Computed values

r2SCAN meta-GGA predicts that CaV2O6 (C2/m) (-1.5% uniaxial strain along [010], other dimensions held) (remark: doubtful) has a mean electron mass of 6.09 m_e. DFT (PBEsol) gives a sheet of In2SeS (remark: doubtful) an electron affinity of 4.36 eV. PET-MAD-S 1.6 (machine-learned potential) gives Ba2SH2 (I4/mmm) an energy of formation of -1.31 eV/atom. r2SCAN meta-GGA predicts that Fe2Mn3Pt2Ni (Pmm2) has a net moment of 2.13 μB/atom. PBEsol+D3(BJ) gives BaCaMg4As4 (Cmme) a calculated smallest direct gap of 0.676 eV. SevenNet-0 (machine-learned potential) gives In4BPAs4 (Imm2) an energy of formation of -0.04 eV/atom. DFT (PBEsol) gives NaCl-type strontium monoxide a volume of 16.8 Å³/atom. As measured, it has a volume of 17.18 Å³/atom (diffraction). MACE-MPA-0 (machine-learned potential) gives Ir5CuAl4 (P4/mmm) a shear modulus (Hill average) of 111.6 GPa, a Young's modulus (Hill average) of 292.4 GPa, an elastic constant C11 of 367.4 GPa, an elastic constant C12 of 204.3 GPa, an elastic constant C13 of 198.5 GPa and an elastic constant C33 of 368.9 GPa. SevenNet-0 (machine-learned potential) predicts that FeCo5Ga4 (P4/mmm) (+1.6% biaxial strain in the (100) plane, other dimensions held) has an energy relative to the unstrained cell of 6.902 meV/atom and a mean in-plane stress, positive in tension of 5.614 GPa. r2SCAN meta-GGA predicts that ZrTl6 (Fm-3m) has a bulk modulus of 48 GPa. PET-MAD-S 1.6 (machine-learned potential) predicts that Hf2TaSi2Ge (Cmmm) has an energy of formation of -0.34 eV/atom. SevenNet-0 (machine-learned potential) gives Rh3NiAl4 (P4/mmm) a bulk modulus of 177 GPa. DFT-LDA predicts that delafossite copper indium oxide (R-3m) (-1.5% uniaxial strain along [1-100]) has a lowest optical phonon at the zone centre (negative if imaginary) of 118.2 cm⁻¹. PET-OMat-S (machine-learned potential) gives MoCoSi (Pnma) a shear modulus (Hill average) of 114.4 GPa, a Young's modulus (Hill average) of 294.6 GPa, a Poisson's ratio (Hill average) of 0.288, a longitudinal speed of sound in a polycrystal of 6.917 km/s, a transverse speed of sound in a polycrystal of 3.773 km/s and an elastic Debye temperature of 538.3 K. DFT (PBEsol) gives VMo3B4 (Cmc2_1) (Cmc21 order with 40% unlike pairs) a density of states within about 0.4 eV of the Fermi level of 0.518 states/eV per atom and an energy relative to the Pm order of 3.212 meV/atom. GFN1-xTB (tight binding) gives bismuth monotelluride (BiTe) (P4/mmm) an energy relative to the rocksalt structure of -37.18 meV/atom. MACE-MPA-0 (machine-learned potential) predicts that TiNi6Ga (P4/mmm) has a volume of 11.6 Å³/atom. DFT (PBEsol) gives MnFeCoNi (I-4m2) a volume of 10.4 Å³/atom. DFT (PBEsol) gives FeNbF6 (Fm-3m) (at 6 GPa) a calculated band gap of 0.00 eV. WC predicts that Ga2Al4As5P (P3m1) has an energy of formation of -0.42 eV/atom. HSE06 hybrid DFT gives Ta12RhAuSb2 (Pmm2) (+1.6% biaxial strain in the (001) plane, other dimensions held) a density of states within about 0.4 eV of the Fermi level of 0.589 states/eV per atom, an energy relative to the unstrained cell of 14.42 meV/atom and a mean in-plane stress, positive in tension of 7.761 GPa. MS0 gives Ag2Au2Sn (P3m1) a volume of 20.1 Å³/atom. PET-OMat-S (machine-learned potential) predicts that V3MnAl2C2 (P3m1) has an elastic constant C44 of 124.7 GPa, a Poisson's ratio (Hill average) of 0.201, a longitudinal speed of sound in a polycrystal of 7.912 km/s, a transverse speed of sound in a polycrystal of 4.838 km/s and an elastic Debye temperature of 699.1 K. HISS gives Ta3ReS6Se2 (Imm2) a calculated band gap of 0.00 eV.